Mn$_6$Cu$_2$In (space group Immm, orthorhombic)
functional: hybrid DFT (HSE06)
remark: not the ground state; doubtful
computed energy gap: 0.0 eV

FeAu (space group P4/mmm)
functional: EAM (force field)
single-crystal elastic constant C44: 66.20 GPa
isotropic Poisson ratio (VRH): 0.367
speed of sound (longitudinal, polycrystalline): 3.856 km s⁻¹
polycrystalline transverse sound velocity: 1.770 km s⁻¹
Debye temperature (elastic): 245.3 K

SrCaS$_2$O$_8$ (space group R-3, rhombohedral), +1.6% strain along the [0001] axis, no transverse cell relaxation
functional: DFT (r2SCAN)
directionally averaged hole effective mass (harmonic mean): 2.776 m0
strain-induced change in total energy: 0.296 meV atom⁻¹
tension-positive uniaxial stress: 1.101 GPa

Ti2NbSnS8 (space group P2/m)
functional: r2SCAN+D3(BJ)
mean Ti-site bond distance (CN = 6): 2.440 Å

CuBSSe (space group Cc, monoclinic)
functional: hybrid DFT (HSE06)
computed minimum vertical band gap: 2.394 eV
50th-percentile optical transition energy: 6.753 eV

V$_6$Cr$_5$Zn (space group Immm, orthorhombic)
functional: DFT-PBEsol
average volume per atom: 12 Å³/atom

Cu2ZnSnS4 (space group Ama2)
functional: DFT-PBEsol
DOS within ~0.4 eV of E$_F$: 0.304 states/eV per atom
ΔE relative to the I-42m configuration: 75.60 meV atom⁻¹

crystalline borazine (BNH$_2$), P = 0.5 GPa
functional: rVV10
lowest optical phonon frequency at Γ (imaginary shown as negative): 53.45 cm⁻¹

B2 HfRu (space group Pm-3m)
functional: PET-OMat-S (machine-learned potential)
average volume per atom: 17 Å³/atom
experiment: volume = 16.77 Å³/atom (diffraction)

Ag$_2$CuAl$_3$ (space group P3m1, trigonal)
functional: PET-MAD-S 1.6 (machine-learned potential)
bulk elastic modulus: 98 GPa

MnNi$_5$Ga$_4$ (space group P4/mmm, tetragonal)
functional: HSEsol
average volume per atom: 12 Å³/atom

Ti$_2$P$_2$O$_9$ (space group P2$_1$/c, monoclinic), uniaxial [010] strain of +0.8%
functional: DFT (r2SCAN)
strain-induced change in total energy: 0.199 meV atom⁻¹
tension-positive uniaxial stress: 0.557 GPa

PtCuAsO (space group P4/nmm)
functional: DFT-PBEsol
computed energy gap: 0.0 eV

Sc$_5$Ag$_4$Al (space group P4/mmm, tetragonal)
functional: PET-OMat-S (machine-learned potential)
bulk elastic modulus: 78 GPa

CrMnPt$_6$ (space group P4/mmm, tetragonal)
functional: DFT (LDA)
DOS within ~0.2 eV of E$_F$: 1.204 states/eV per atom
spin polarization P close to the Fermi level: 52.29 %
largest atomic spin magnetic moment: 3.666 μB

In$_2$GeS$_4$ (space group I-4m2, tetragonal)
functional: DFT-PBEsol
average volume per atom: 21 Å³/atom

H$_5$AsCl$_2$ (space group Imm2, orthorhombic)
functional: rev-vdW-DF2
bulk elastic modulus: 11 GPa

InSn (space group P-6m2, hexagonal)
functional: MS2
remark: doubtful: it includes the strain energy of another functional's geometry
formation energy from the elements: 0.0 eV/atom

Na$_4$Y$_2$ScInS$_8$ (space group C2/m, monoclinic), (100) plane strained biaxially by +2%
functional: Hartree-Fock
photon energy at which the absorption coefficient reaches 10 μm⁻¹: 9.645 eV
reflectance at 589 nm: 8.083 %
index of refraction n for 589 nm light: 1.794
k (589 nm): 0.000
index of refraction n for 193 nm light: 1.958
k (193 nm): 0.000

In$_2$GaSb$_3$ (space group C2/c, monoclinic)
functional: DFT (r2SCAN)
formation energy from the elements: 0.0 eV/atom

FeNiCu$_2$ (space group P4mm, tetragonal)
functional: EAM (force field)
average volume per atom: 12 Å³/atom

Fe$_2$TlTe$_3$ (space group Cmcm, orthorhombic), moments aligned ↑↑↓↓
functional: HSEsol
magnetic moment per atom: 0.0 μB/atom

C14H18Br2At2N2 (space group P-1)
functional: DFT (r2SCAN)
remark: doubtful
electron band mass: 4.22 m0

Cd4Zn4Se7Te (space group P3m1)
functional: Stillinger-Weber (force field)
lowest optical phonon frequency at Γ (imaginary shown as negative): 23.12 cm⁻¹